DFT results

[G0W0 from r2SCAN] Ti2Ca3O7 (Cmc2_1, #36): calculated direct–fundamental quasiparticle gap difference (G₀W₀, electron–hole interaction neglected) = 0.06 eV
[RPBE] In4NiNd(112) surface (Cmcm, #63): hydrogen adsorption energy calculated with the RPBE functional = -0.36 eV, OH adsorption energy using the revised PBE functional of Hammer, Hansen and Nørskov = -0.74 eV, DFT-RPBE adsorption energy of atomic hydrogen minus that of OH = 0.38 eV
[r2SCANh] GaNb3N (Cmcm, #63), V_N (q = 0) center, N-rich conditions: formation energy = 3.03 eV
[PBEsol] CuPtCa (Imma, #74): B_0 = 115 GPa
[r²SCAN] GaBe2Ru2 (I4/mmm, #139): calculated density = 8.46 g/cm3, E_compound − E_competing phases = 224 meV atom⁻¹, cohesive energy = 4.83 eV/atom, Fermi-level density of states = 0.57 per eV per atom
[r²SCAN] Mn3TeO6 (manganese orthotellurate) (R-3, #148): magnetic moment = 0.00 μB/atom
[r2SCANh] Mo7Ca8Ba8TeF56 (P1, #1): energy gap at the r²SCANh level = 2.25 eV
[r2SCAN, from the Fermi surface] Ni7Mn (P4/mmm, #123): average plasma frequency = 5.70 eV
[r²SCAN] Ga2NiY (Cmcm, #63): V/N = 17.1 Å^3/atom [experiment: volume = 17.18 Å³/atom (diffraction)]
[r²SCAN] epsilon-tricopper antimonide: B_0 = 99 GPa
[PBEsol] SnCoDy (Pnma, #62) (remark: 4f moments left out; the magnetic order is undecided): site magnetic moment (max.) = 0.35 Bohr magnetons, net magnetization = 0.00 T, unsigned degree of spin polarisation at E_F = 0.00 %, energy by which FM order is favored over the best competing order = -2 meV per magnetic atom
[r²SCAN] PdBa3As2 (R-3m, #166): magnetic moment = 0.00 μB/atom
[HSE06] Pd2La2O5 (P4_2/m, #84): calculated electronic band gap = 2.90 eV
[r2SCAN, against HSE06's band edges] ZnCu2SiTe3S (Cm, #8), Co_Si center: E_A − E_V = 0.46 eV, depth ΔE of the deepest defect level from the closer of E_c and E_v = 0.46 eV, peak emission energy E_em of the defect = 0.58 eV, classical energy barrier to non-radiative capture at the defect = 1.19 eV
[r²SCAN] ZrScN2 (P6_3/mmc, #194): calculated electronic band gap = 0.00 eV
[r²SCAN] InHf2N (P6_3/mmc, #194), dilute-limit B incorporation: N-site substitutional solution enthalpy of B = -2.24 eV, heat of solution of boron on the nitrogen sublattice at the solubility limit = -0.68 eV, B_N defect relaxation volume ΔV_rel = 6.5 Å³
[r²SCAN] Ca3Ta2O8 (I41/a), (101) surface: γ_surf = 0.96 J/m^2
[r²SCAN] CsCl-type iron monosilicide, dilute-limit Sb incorporation: Si-site substitutional solution enthalpy of Sb = 3.82 eV, heat of solution of antimony on the silicon sublattice at the solubility limit = 3.82 eV, Sb_Si defect relaxation volume ΔV_rel = 11.3 Å³
[the study of adsorption in HSE06 (starting from r2SCAN's structures)] chalcopyrite SnMgP2(001) surface, slab: large: adsorption energy E_ads of CO calculated with the HSE06 hybrid functional = -0.26 eV
[r²SCAN] Sc3TeSe (P21/m), (100) surface: γ_surf = 0.77 J/m^2
[HSE06] Sn2InBr5 (I4/mcm, #140): calculated minimum direct band gap = 2.89 eV
[the study of a defect (r2SCAN, against HSE06's band edges)] Ta6BaK4Si4O26 (Amm2, #38), N_O center: E_f(defect) at E_F = (E_V + E_C)/2 for the most favorable chemical potentials = 2.15 eV
[r²SCAN] chalcopyrite ZnSiSb2: magnetic moment = 0.00 μB/atom
[r²SCAN] MgCdSeS (P3m1): heat of formation = -1.17 eV/atom
[HSE06 (on a learned potential's structures, which DFT didn't relax again where its forces were small, with any size correction from that potential's own relaxations, and in HSE06's lattice)] LuZnFeO4 (R3m), ion: Li, by: interstitial, directions: 1: HSE06 migration barrier of interstitial Li along the lowest-energy path = 0.299 eV
[HSE06] K4SnO4 (potassium orthostannate) (P-1, #2): calculated minimum direct band gap = 4.07 eV
[r²SCAN] AlHf4N3 (P63/mmc), interstitial S: binding energy of an extra sulfur atom to the host lattice = -0.15 eV, relaxation volume of one S interstitial = 13.5 Å³, change in total magnetization of the cell upon insertion of one S atom = 0.00 Bohr magnetons
[r²SCAN] Pd23CrSb12Te12 (R3, #146): calculated density = 8.92 g/cm3, E_compound − E_competing phases = 22 meV atom⁻¹, cohesive energy = 3.63 eV/atom, Fermi-level density of states = 0.45 per eV per atom
[r²SCAN] Sc4Te3 (Cmmm, #65): calculated electronic band gap = 0.00 eV
[r2SCAN+D4] C (carbon) (R-3m, #166): V/N = 9.0 Å^3/atom [experiment: C (Fd-3m): volume = 5.67 Å³/atom (323 K, diffraction)]
[r2SCANh] FeSbS (P21/c): calculated electronic band gap = 1.41 eV
[r²SCAN] Al3Ho2(151) surface (Fdd2, #43): γ_surf = 1.29 J/m^2